First-principles data

When a self-supporting film (orientation (112), thickness 0.67 nm) of tantalum arsenide (space group I4_1md, No. 109) (6 atomic layers, unlike faces with the top one Ta-terminated, 300 K, current along [11-1]) is calculated with r2SCAN (remark: not checked against measurements; magnetic here, unlike the bulk, perhaps spuriously; functionals differ widely on its moments; very sensitive to the Fermi level), the G_ball/W is 1.08 G₀/nm, the ballistic conductance per unit cross-sectional area is 0.124 ×10¹⁵ S/m², the (G_bal/A)/(G_bal/A)_bulk is 5.06, the CRTA conductivity divided by the bulk value at identical τ is 2.03 and the percentage of ballistic conductance carried by majority-spin electrons is 47 %. We ran PBEsol on r²SCAN+rVV10 geometries on a free-standing (111) film of 5 cation layers cut from non-polar orthorhombic (Pbcn) HfO2 (indexed on a 4.9 × 5.7 × 5.2 Å cell, with 1 HF taken up on each face per 48 Å² cell) (remark: not checked against measurements; sensitive to the arrangement of H) and found that its magnitude of the vacuum potential step across the slab is 0.00 eV. We ran RPBE on r²SCAN+rVV10 geometries on one Nb atom on free-standing monolayer 1H-WSe2 with one Se vacancy in the upper face (remark: the same calculation in r2SCAN+rVV10 missed its lab check) and found that its E_sheet + E_free atom − E_sheet+atom at the most stable site is 4.66 eV and its ΔE at the most stable site, relative to an adatom on the defect-free sheet is -3.43 eV. When randomly placed Si atoms on Co sites in Co (space group P63/mmc) (12.0 per 100 lattice sites, begun with parallel moments) is calculated with r²SCAN on PBEsol geometries (remark: this functional tends to overestimate metals' moments), the mean absolute value of the on-site magnetic moments m_i is 1.44 Bohr magnetons and the max. abs. site magnetic moment is 1.83 Bohr magnetons. When the electron-impact fragmentation of AlH3(AsH3) gas into the anion AlH3⁻ and the cation AsH3⁺ is calculated with CCSD(T)//ωB97X-D3(BJ) (remark: not checked against measurements), the thermochemical threshold E_th(0 K) is 9.75 eV. We ran HSE06 on r²SCAN geometries on an O atom (bonded to 2 In and 1 Ga; 1.72 Å from the defect) at interstitial H (charge +1; as a hydroxyl; nearest metals Zn at 2.3 Å, Ga at 2.4 Å, Zn at 2.7 Å, In at 2.8 Å and Ga at 2.9 Å) in amorphous multicomponent oxide with In, Ga and Zn cations in a mole ratio of 3:1:2 (remark: such values missed their lab check; a learned potential made the glass) and found that its ¹⁷O NMR quadrupolar coupling parameter C_Q is 4.18 MHz. We ran r²SCAN+rVV10 on a top Al atom (originally bonded to 3 O) carrying 2 HCOO (the surface has 2 H on its O atoms) on clean α-Al2O3(0001) (1.37 nm² cell) and found that its q_Bader(Al) is 2.61 e, its summed ligand Bader charge is -1.79 e, its Al atom outward displacement is 1.08 Å, its d_min(Al–surface) is 1.81 Å and its remaining surface coordination of the Al atom, ligands excluded is 4. We ran r²SCAN ΔSCF on r²SCAN+rVV10 geometries on an O atom (in O2; bonded to O, and to C of the surface) of reacted O3 (split into CH3O (with CH3 from the slab, with no bond to the surface) and O2 (on C and Si)) on amorphous SiO2 with 4.1 Si-CH3 per nm² (coverage 0.69 per nm²) (remark: its lab check passed, but had no case like this; one small patch, and a learned potential made the glass; other products may be lower; less sure, as electrons probably drifted into a level that the hole pulls down) and found that its O 1s BE (vs. E_vac of the adsorbate-free surface, one-point calibration to experiment) is 538.68 eV, its O 1s BE shift from the substrate signal is 1.34 eV and its final-state (screening) contribution to the O 1s binding energy shift from the substrate line is -0.22 eV. When the reaction Sc(Me2amd)2* + F* → Sc vacancy + ScF(Me2amd)2(g) (Me2amd = N,N'-dimethylacetamidinate) at a top Sc atom (originally bonded to 5 F) on 5-fold site on the ScF3(100) surface (1.62 nm² cell) is calculated with r²SCAN+rVV10 (remark: not checked against measurements; a state may be metastable; crowded by its periodic images; the vacancy's form may be peculiar to r2SCAN+rVV10), the desorption energy of the volatile etch product is 4.65 eV. When ZrO2:Ce (Pca2₁, Ce on 12.5% of cation sites) ((001) film at 0% biaxial strain, one quasi-random Zr28Ce4O64 cell, single domain, axis 1 the long one and 3 along the polarization as counted from fluorite) is calculated with PBEsol (remark: not checked against measurements), the elastic stiffness C44 is 75 GPa, the elastic stiffness C55 is 73 GPa and the elastic stiffness C66 is 105 GPa. We ran RPBE//rev-vdW-DF2 on CCHO on Mo(321) (remark: the same calculation in rev-vdW-DF2 missed its lab check) and found that its formation energy E_f with respect to gaseous CH4, H2O and H2 is 1.87 eV. When a Zn atom (bonded to 3 O; 3.62 Å from the defect) at an O vacancy holding one H (charge +1; as H on metal; the missing O was bonded to 3 In and 1 Zn; nearest metals Zn at 1.9 Å, In at 2.1 Å, In at 2.5 Å, In at 2.6 Å and Zn at 3.5 Å) in amorphous multicomponent oxide with In, Ga and Zn cations in a mole ratio of 2:1:1 is calculated with r2SCAN (remark: such values missed their lab check; a learned potential made the glass), the ⁶⁷Zn NQCC (C_Q) is 57.1 MHz and the asymmetry parameter η of the electric field gradient tensor is 0.38. We ran dielectric-dependent range-separated hybrid r²SCAN on atomic antimony adsorbed on a freestanding buckled honeycomb monolayer of antimony (remark: such values missed their lab check) and found that its trap level E_t − E_v (0/+1) is 0.12 eV, its trap depth E_c − E_t (0/+1) is 2.40 eV, its charge-state transition energy E(+1/0) on the absolute vacuum scale is -5.50 eV, its trap level E_t − E_v (−1/0) is 1.75 eV, its trap depth E_c − E_t (−1/0) is 0.78 eV and its charge-state transition energy E(0/-1) on the absolute vacuum scale is -3.88 eV. When the reaction SiH3* → SiH2* + H* (decomposition of an adsorbed fragment; the group's H moves to a surface Si atom that is three or more bonds from its site, and its Si atom bonds to a surface Ge atom that is two bonds from its site) at the two atoms of one dimer (Si-SiH3 and Si-H) on otherwise clean 2×1-reconstructed Si(001) with one Ge atom at the closest like top site that shares no bond with the site (2.36 nm² cell) is calculated with rev-vdW-DF2//r²SCAN+rVV10 (remark: not checked against measurements), the E_rxn is -0.05 eV and the E_rxn to the product, at the best site located is -0.77 eV. When an F atom (in F5H5HfN3W; bonded to W; accepting an H bond from N; one of 3 alike) of the adsorbed product of the step Hf-N-H* + WF6 → Hf-N-WF5* + HF (earlier: HfCl4 binds at N-H and loses Cl as HCl, then NH3 replaces the grafted group's Cl with NH2, releasing HCl (three times)) on β-Si3N4(0001) slab terminated by 6.0 NH2 and 6.0 NH per square nanometer of surface (coverage 0.67 per nm²) is calculated with PBEsol ΔSCF on r²SCAN+rVV10 geometries (remark: its lab check passed, but had no case like this; the product may have lower forms), the F 1s BE (vs. E_vac of the adsorbate-free surface, one-point calibration to experiment) is 689.07 eV. When the reaction N-H* + SiMe3(NMe2) → N-SiMe3* + HNMe2 (SiMe3(NMe2) = (dimethylamino)trimethylsilane) on AlN(0001) with 3/4 ML NH2 and 1/4 ML NH3 on the top-layer Al atoms (1.00 nm² cell) is calculated with ωB97M-V//r²SCAN+rVV10 (remark: not checked against measurements; the polar slab has an unscreened field), the reaction energy from the separated reactants to the adsorbed products is 0.12 eV, the reaction energy from the separated reactants to the separated products is 0.60 eV and the desorption energy E_des of the gas-phase product is 0.48 eV. When a C atom (bonded to 3 H and C; one of 4 alike) of gaseous bis(1-dimethylamino-2-methyl-2-propoxo)nickel (Ni(dmamp)2) (isolated molecule) is calculated with PBEsol ΔSCF on r²SCAN+rVV10 geometries (remark: its lab check passed, but lacked some of these elements), the E_B(C 1s) (E_vac = 0, calibrated to one experimental line) is 289.80 eV and the C 1s XPS peak shift in binding energy, referenced to C with 4 bonded H neighbours in CH4 vapour is -1.04 eV. When the Cu–I pair (neutral atoms, isolated) (lowest electronic state found, relative to the separate atoms) is calculated with scalar-relativistic MP2 (remark: not checked against measurements), the two-body interaction energy at 1.1 Å separation is 97.31 eV, the two-body interaction energy at 1.2 Å separation is 60.10 eV, the two-body interaction energy at 1.3 Å separation is 37.09 eV, the two-body interaction energy at 1.4 Å separation is 22.47 eV, the two-body interaction energy at 1.5 Å separation is 12.99 eV and the two-body interaction energy at 1.6 Å separation is 6.790 eV. We ran HSE06 on a Ge substitutional on Ti (Ge_Ti) in anatase titania and found that its distance between Ge and its nearest neighbor O in the +2 charge state is 1.79 Å, its off-center displacement of Ge (charge state +2) is 0.26 Å, its distance between Ge and its nearest neighbor O in the 0 charge state is 1.89 Å and its off-center displacement of Ge (charge state 0) is 0.01 Å. When the BH2N(C(CH3)(NCH(CH3)2))(CH(CH3)2)/Cu(111) adsorption system is calculated with detailed balance with unit sticking on optB88-vdW//rev-vdW-DF2 (remark: the same calculation in rev-vdW-DF2 missed its lab check on binding energies), the base-10 logarithm of the desorption rate constant in s⁻¹ at 200 °C is 8.2, the base-10 logarithm of the desorption rate constant in s⁻¹ at 300 °C is 10.2 and the base-10 logarithm of the desorption rate constant in s⁻¹ at 400 °C is 11.6. We ran PBE0-D3(BJ)//ωB97X-D3(BJ) on gaseous HfCl2Br⁻ (singlet, anion of: bromodichlorohafnium) and found that its singlet–triplet electronic energy gap (E_T − E_S) is 0.29 eV. When F-43m SiGe containing 3.7×10²⁰ cm⁻³ of Bi_Si defects (1.56% of Si sites) (ordered alloy, periodic array of neutral dopants, at the undoped r2SCAN lattice, no spin-orbit coupling) is calculated with HSE06 on r²SCAN geometries (remark: not checked against measurements), the Fermi level position with respect to the conduction band edge (E_F − E_c) is 0.137 eV. When AuPb3 (space group I-42m, No. 121) is calculated with r2SCAN, the a-axis length is 12.122 Å and the length of lattice vector c is 5.987 Å. Experimentally, it has a = 11.959, c = 5.877 Å (diffraction). We ran non-spin-polarized r²SCAN+rVV10//rev-vdW-DF2 on the reaction CH2NH2* → CH2NH* + H* on β-Mo2N(001) (remark: the same calculation in rev-vdW-DF2 missed its lab check; these minima needn't be the lowest) and found that its ΔE‡_fwd relative to the local minimum adjoining the TS on the reactant side is 1.124 eV and its activation energy for the back reaction from the local minimum just after the saddle point is 0.984 eV.